With DFT-r2SCAN, we obtain for LaPa3As4 (space group Pm-3m, #221) a volume of 25 Å³/atom.
With DFT-r2SCAN, we obtain for CaRuSi (space group P4/nmm, #129) a mass density of 4.68 g/cc, an E_compound − E_competing phases of -66 meV atom⁻¹ and a D(EF) of 0.32 per eV per atom.
With DFT-r2SCAN, we obtain for ZrGa (space group I4_1/amd, #141) a volume of 19 Å³/atom. Experimentally, it has a volume of 19.20 Å³/atom (diffraction).
Calculations on Ba2CuSi (space group Cmcm, #63) with DFT-r2SCAN yield a mass density of 5.38 g/cc, an E_compound − E_competing phases of 88 meV atom⁻¹, an atomization energy per atom of 3.40 eV/atom and a D(EF) of 0.58 per eV per atom.
With r2SCAN+D4, we obtain for CdI (space group P21/m) a volume of 39 Å³/atom.
Calculations on HfPd3 (space group Pm-3m, #221) with DFT-r2SCAN yield a volume of 16 Å³/atom. In the lab, HfPd3 (P63/mmc) shows a volume of 15.57 Å³/atom (diffraction).
With DFT-r2SCAN, we obtain for NaBaMgAg (space group P4/nmm, #129) a net magnetic moment μ of 0.0 μB/atom.
Calculations on U2PtC2 (space group I4/mmm, #139) (face: (0 0 1)) with r2SCAN, with faces that PET-OMat relaxed and DFT didn't yield a nanoparticle formation energy at a size of 5 nm, from slabs relaxed only with a machine-learned interatomic potential of -0.312 eV/atom.